Simulation summary

Crystal & Symmetry & Case & Functional & Remark & Result & expt. \\
\hline
Hf2ZrTiO8 & Pm & neutral Hf interstitial, 24-atom cell & HSE & - & calculated widest DOS gap near the Fermi level E$_F$ 3.580 eV; calculated highest occupied to lowest unoccupied eigenvalue gap 1.014 eV & - \\
zinc-blende aluminum monophosphide & F$\bar{4}$3m & gallium-for-aluminum substitution (Ga$_{\mathrm{Al}}$), 1 in 16 & PBE+D3(BJ) & - & calculated widest DOS gap near the Fermi level E$_F$ 1.665 eV; calculated highest occupied to lowest unoccupied eigenvalue gap 1.665 eV & undoped AlP (F-43m): band gap 2.45 eV (300 K, indirect absorption edge) \\
(11$\bar{2}$0)-oriented VNbN$_2$ surface & P3m1 & 4.6 Å film & WC & doubtful: it includes the strain energy of another functional's geometry & γ$_{surf}$ 1.65 J m-2 & - \\
ordered SrAl$_{0.5}$In$_{0.5}$Sn & P6$_3$mc & - & r²SCAN & - & density 5.077 g/cm^3; nearest-neighbor distance averaged over all atoms 3.010 angstrom; a-axis lattice constant 4.717 angstrom; c-axis lattice parameter 18.82 angstrom; average nearest-neighbor distance around In (CN = 7) 3.113 angstrom; average nearest-neighbor distance around Al (CN = 7) 3.089 angstrom & - \\
aluminium nitride (AlN) & F$\bar{4}$3m & - & PET-OMat-S (machine-learned potential) & - & cell volume per atom 10.7 Å3/atom & AlN (P63mc): volume 10.43 Å³/atom (diffraction) \\
TiO2 & P6222 & - & PW91 & doubtful: it includes the strain energy of another functional's geometry & ΔE$_f$ -3.04 eV atom⁻¹ & TiO2 (phase not stated): formation enthalpy -944.7 kJ/mol (298 K) \\
Ga2CS & R3m & (11-20) surface, 5.3 Å film & GLLB-SC & - & calculated direct gap E$_g$,dir 1.920 eV & - \\
Sn2SSe3 & P21/m & sheet, 1 layer & rev-vdW-DF2 & doubtful & average electron effective mass 0.33 m0 & - \\
rutile-type iron difluoride & - & neutral vacancy on the fluorine sublattice (V$_{\mathrm{F}}$), 24-atom cell & GGA-PBEsol & - & calculated highest occupied to lowest unoccupied eigenvalue gap 0.000 eV & - \\
SrCuP & P63/mmc & neutral P vacancy, 24-atom cell & GGA-PBEsol & - & density of electronic states g(E) within roughly 0.4 eV on either side of the Fermi level 0.264 states/eV per atom & - \\
SnHfS$_2$Se$_2$ & P2/m & neutral selenium self-interstitial (Se$_{\mathrm{i}}$), 24-atom cell, from the pure elements & DFT-LDA & doubtful: it includes the strain energy of another functional's geometry & defect formation enthalpy ΔH$_f$ 0.88 eV & - \\
PbCdLa$_3$Ca$_3$ & R$\bar{3}$m & - & GGA-PBEsol & - & Debye temperature from elastic wave velocities 191.2 K & - \\